Calculated properties

We ran SCAN on a sheet of In5GaSe6 (remark: doubtful: it includes the strain energy of another functional's geometry) and found that its E<sub>form</sub> is -0.60 eV per atom.
When 2H-aluminum monophosphide is calculated with BLYP (remark: doubtful: it includes the strain energy of another functional's geometry), the E<sub>form</sub> is -0.86 eV per atom. Measurements on AlP (F-43m) find a formation enthalpy of -166.5 kJ/mol, or -0.8628 eV/atom (single crystal, 298 K).
When Li2NbBiO6 [R-3] is calculated with AM05 (remark: doubtful: it includes the strain energy of another functional's geometry), the E<sub>form</sub> is -1.81 eV per atom.
When Hf2TaNb2C5 [C2/m] is calculated with PET-OMat-S (machine-learned potential), the E<sub>form</sub> is -0.77 eV per atom.
We ran r²SCAN+rVV10 on Ge<sub>2</sub>BiSb<sub>3</sub>Te<sub>8</sub> [#8] (remark: doubtful: it includes the strain energy of another functional's geometry) and found that its E<sub>form</sub> is -0.12 eV per atom.
When InAlN<sub>2</sub> [#156] is calculated with LDA (remark: doubtful: it includes the strain energy of another functional's geometry), the E<sub>form</sub> is -1.00 eV per atom.
We ran PBEsol on Mg<sub>2</sub>ZnAs<sub>2</sub>P<sub>4</sub> [#111] (remark: doubtful: it includes the strain energy of another functional's geometry) and found that its E<sub>form</sub> is 0.02 eV per atom.
When Mo<sub>4</sub>W<sub>2</sub>C<sub>3</sub>Si<sub>3</sub> [#150] is calculated with PBEsol, the E<sub>form</sub> is -0.13 eV per atom.
When a 2D form of CdCl2-type cadmium dibromide (1 ML) is calculated with MS2 (remark: doubtful: it includes the strain energy of another functional's geometry), the E<sub>form</sub> is -0.96 eV per atom.
When L12 LaSn3 [Pm-3m] is calculated with SevenNet-l3i5 (machine-learned potential), the E<sub>form</sub> is -0.58 eV per atom. Experiment gives LaSn3 (Pm-3m) a formation enthalpy of -242.8 kJ/mol (powder, direct calorimetry).
When Fe2Co5 [C2/m] is calculated with PBE (remark: doubtful: it includes the strain energy of another functional's geometry), the E<sub>form</sub> is 0.04 eV per atom.
When SnSiGe2O8 [Imm2] is calculated with PBEsol, the E<sub>form</sub> is -1.97 eV per atom.
We ran r2SCAN on ScSbSe<sub>2</sub>Te [#160] (remark: doubtful: it includes the strain energy of another functional's geometry) and found that its E<sub>form</sub> is -1.02 eV per atom.
When Ca3Hg2 [P4/mbm] is calculated with PBEsol, the E<sub>form</sub> is -0.52 eV per atom. In the lab, Ca3Hg2 (P4/mbm) shows a formation enthalpy of -239 kJ/mol, or -0.496 eV/atom (298 K, Knudsen effusion mass spectrometry).
When a sheet of InSb3SeTe5 [Pm] (1 layer) is calculated with optB88-vdW (remark: doubtful: it includes the strain energy of another functional's geometry), the E<sub>form</sub> is -0.10 eV per atom.
When MgY<sub>2</sub>Sb<sub>2</sub> [#127] is calculated with PW91 (remark: doubtful: it includes the strain energy of another functional's geometry), the E<sub>form</sub> is -0.86 eV per atom.
We ran LDA on Y<sub>2</sub>Sc<sub>2</sub>AlInN<sub>6</sub> [#10] (remark: doubtful: it includes the strain energy of another functional's geometry) and found that its E<sub>form</sub> is -1.56 eV per atom.
When ZrTi2GeO8 [Pm] is calculated with MACE-MPA-0 (machine-learned potential), the E<sub>form</sub> is -2.87 eV per atom.
When a 2D form of alpha-germanium(II) sulfide (1 ML) is calculated with SevenNet-0 (machine-learned potential) (remark: doubtful: it includes the strain energy of another functional's geometry), the E<sub>form</sub> is -0.24 eV per atom.
We ran LDA on PdTa<sub>2</sub>S<sub>4</sub>Se<sub>2</sub> [#12] (remark: doubtful: it includes the strain energy of another functional's geometry) and found that its E<sub>form</sub> is -0.95 eV per atom.
When GaAlN<sub>2</sub> [#156] is calculated with SevenNet-l3i5 (machine-learned potential), the E<sub>form</sub> is -0.98 eV per atom.
When Mn<sub>3</sub>Fe<sub>2</sub>RuAs<sub>3</sub> [#38] is calculated with PBE, the E<sub>form</sub> is -0.17 eV per atom.
When tellurium(IV) oxide [#96] is calculated with PBEsol (remark: doubtful), the E<sub>form</sub> is -1.12 eV per atom. As measured, it has a formation enthalpy of -322.4 kJ/mol, or -1.114 eV/atom (298 K).
We ran PET-OMat-S (machine-learned potential) on HfTa<sub>2</sub>C<sub>3</sub> [#63] and found that its E<sub>form</sub> is -0.79 eV per atom.